Computed values

AsSeI (P2_1/c) | revPBE (remark: it relaxed far from the starting structure) | calculated E_g^dir: 2.14 eV
tetragonal TlInTe2 (I4/mcm) | HSE06+D3 | lattice constant a: 8.310 Å | cell length c: 7.115 Å; vs experimental value: a = 8.48, c = 7.189 Å (tetragonal TlSe-type (B37), powder, X-ray diffraction)
BaFeSi4O10 (P4/ncc) | HSE | single-crystal elastic constant C33: 95.6 GPa | single-crystal elastic constant C44: 17.8 GPa | single-crystal elastic constant C66: 46.6 GPa
cubic NiCr2O4 | PBE+U | calculated E_g^dir: 2.53 eV; vs experimental value: optical gap 1.8 eV (spinel, ceramic, 298 K, direct-transition plot, UV-Vis absorption)
CsBi3Se5 (Pnma) | optB86b-vdW | formation energy: -0.60 eV/atom
YNiAl (P-62m) | vdW-DF-cx | lattice constant a: 6.889 Å | cell length c: 3.884 Å; vs experimental value: a = 7.036, c = 3.839 Å (polycrystal, powder X-ray diffraction)
orthorhombic Ag2SO4 (Fddd) | PET-OMATPES (a learned potential that was trained on r2SCAN), at its own relaxed structure and not DFT's | formation energy: -0.97 eV/atom; vs experimental value: formation enthalpy -716 kJ/mol, or -1.06 eV/atom (298.15 K, evaluated thermochemical table)
Cu2Sb-type Mn2Sb | revTPSS | magnetization M: 0.49 Bohr magnetons per atom; vs experimental value: saturation moment per atom 0.553 μB (polycrystal, SQUID magnetometry)
scheelite-type BaMoO4 (I41/a) | LAK | lattice constant a: 5.646 Å | cell length c: 12.831 Å; vs experimental value: a = 5.56 Å (powder XRD)
SbF3 (Ama2) | r2SCAN-L | volume: 16.6 A^3/atom; vs experimental value: volume 16.76 Å³/atom (diffraction)
delafossite CuGaO2 | r2SCAN0 | formation energy: -1.59 eV/atom
rock-salt EuSe | vdW-DF3-opt2 | frequency of the q = 0 transverse optical mode: 147 1/cm; vs experimental value: zone-centre TO phonon 134 cm⁻¹ (cubic, 2 K, IR measurement)
marcasite-type OsSb2 | r2SCAN+D3 | calculated electronic band gap: 0.51 eV; vs experimental value: band gap 0.2 eV
Pb2(VO)3(SeO3)5 (Pnma) | B3LYP | volume: 15.9 A^3/atom; vs experimental value: volume 14.74 Å³/atom (293 K, diffraction)
Na3MoO4Cl (P4/nmm) | LDA | calculated E_g^dir: 4.40 eV
NaLuS2 (R-3m), on the r2SCAN structure | HISS | calculated E_g^dir: 4.85 eV